Task: estimate the PBE result for a (112̄0) slab of As₂CaCd₂ [P3̄m1] (8.9 Å thick film).
Answer: theoretical minimum direct energy gap 0.386 eV

Q: What does MS2 give for t-zirconia?
A: The theoretical minimum direct energy gap is 4.498 eV.
As measured, ZrO2 (tetragonal, P42/nmc) has a smallest direct gap of 5.87 eV (film, nanostructure, 5 nm layers in Al2O3 nanolaminate, Al2O3 absorption subtracted, optical transmission and reflection).

Q: What does PBE give for a (110) slab of zinc-blende Si₀.₅Ge₀.₅ (H-capped slab of thickness 3.9 Å)?
A: The theoretical minimum direct energy gap is 2.164 eV.

Q: What does HSE06@PBE give for a sheet of 3R-MoSe2 [R3m] (3 layers)?
A: The theoretical minimum direct energy gap is 2.025 eV.
In the lab, bulk MoSe2 (P63/mmc) shows a smallest direct gap of 1.47 eV (single crystal, optical absorption).

Task: estimate the PBE0@PBE result for a (010) slab of AlGa₂NP₂ [Cm] (3.7 Å thick film).
Answer: theoretical minimum direct energy gap 4.156 eV

Task: estimate the PBEsol result for a (010) slab of alpha-lead fluoride [Pnma] (3.9 Å thick film).
Answer: theoretical minimum direct energy gap 4.516 eV
Measurements on bulk PbF2 (CaF2 type, Fm-3m) find a band gap of 5.0 eV (approximate).

Task: estimate the PBE result for the (001) surface of rock-salt PbSe [Fm-3m] (9.2 Å film).
Answer: theoretical minimum direct energy gap 0.727 eV
Measurements on bulk PbSe (rocksalt, Fm-3m) find a smallest direct gap of 0.29 eV (300 K).

Q: What does SCAN give for a 2D form of arsenic triselenide [C2/m] (4-layer-thick film)?
A: The theoretical minimum direct energy gap is 0.865 eV.
In experiments on bulk As2Se3 (phase not stated), the smallest direct gap is 2.0 eV (single crystal, 300 K, optical absorption).